Simulation summary

Calculations on tetragonal BaMn2V2O8 [I41/acd] with HSE06 yield an electronic permittivity of 4.19, a refractive index of 2.05, a birefringence of 0.034, a reflectance below the gap of 0.118 and an electronic polarisability of 21.2 Å³ per formula unit.
Calculations on orthorhombic LaY3V4O16 [C222] with r²SCAN yield an electronic permittivity of 3.96, an ionic permittivity of 7.67, a refractive index of 1.99, a birefringence of 0.194, a reflectance below the gap of 0.110 and an electronic polarisability of 39.2 Å³ per formula unit.
Calculations on cubic Y4C3 [I-43d] with r²SCAN yield an electronic permittivity of 13.7, an ionic permittivity of 67.9, a refractive index of 3.71, a birefringence of 0.000, a reflectance below the gap of 0.331 and an electronic polarisability of 23.6 Å³ per formula unit.
With HSE06, we obtain for AgAlP2Se6 [C2] an electronic permittivity of 7.15, a refractive index of 2.67, a birefringence of 0.702, a reflectance below the gap of 0.208 and an electronic polarisability of 37.8 Å³ per formula unit.
Calculations on orthorhombic BaPr2Ti3O10 [Cmcm] with HSE06 yield an electronic permittivity of 4.55, a refractive index of 2.13, a birefringence of 0.075, a reflectance below the gap of 0.131 and an electronic polarisability of 27.4 Å³ per formula unit.
Calculations on tetragonal CsAuCl3 perovskite [I4/mmm] with r²SCAN and r²SCAN+rVV10 yield an electronic permittivity of 9.74, an ionic permittivity of 3.85, a refractive index of 3.12, a birefringence of 1.702, a reflectance below the gap of 0.265 and an electronic polarisability of 25.9 Å³ per formula unit.
Calculations on α-Na2MoO4 with HSE06 yield an electronic permittivity of 2.75, a refractive index of 1.66, a birefringence of 0.000, a reflectance below the gap of 0.061 and an electronic polarisability of 8.19 Å³ per formula unit. Experimentally, it has a refractive index of 1.714 (powder, at 589 nm, grain immersion).
Calculations on Sr5Si2N6 [C2/c] with r²SCAN yield an electronic permittivity of 4.94, an ionic permittivity of 15.2, a refractive index of 2.22, a birefringence of 0.032, a reflectance below the gap of 0.144 and an electronic polarisability of 29.2 Å³ per formula unit.
Calculations on MgCO3 [P321] with r²SCAN yield an electronic permittivity of 2.65, an ionic permittivity of 4.13, a refractive index of 1.63, a birefringence of 0.177, a reflectance below the gap of 0.057 and an electronic polarisability of 3.99 Å³ per formula unit. As measured, MgCO3 (magnesite, R-3c) has a size of the birefringence of 0.202 (single crystal, at 589 nm). As measured, MgCO3 (trigonal) has a refractive index of 1.7 (at 589 nm, higher of two listed values).
With HSE06, we obtain for trigonal CaNb2O6 [P-31m] an electronic permittivity of 4.10, a refractive index of 2.02, a birefringence of 0.382, a reflectance below the gap of 0.115 and an electronic polarisability of 14.5 Å³ per formula unit. In the lab, CaNb2O6 (fersmite, Pbcn) shows a refractive index of 2.1 (single crystal, middle principal value).
Calculations on monoclinic Ag2MoO2F4 [C2/m] with r²SCAN and r²SCAN+rVV10 (remark: has imaginary modes) yield an electronic permittivity of 4.39, a refractive index of 2.10, a birefringence of 0.605, a reflectance below the gap of 0.125, an electronic polarisability of 15.0 Å³ per formula unit and a highest polar longitudinal frequency of 862 cm-1.
With HSE06, we obtain for beta-Cu2HgI4 an electronic permittivity of 5.47, a refractive index of 2.34, a birefringence of 0.021, a reflectance below the gap of 0.161 and an electronic polarisability of 32.1 Å³ per formula unit. Measurements on Cu2HgI4 (I-42m) find a refractive index of 2.168 (film, at 1064 nm).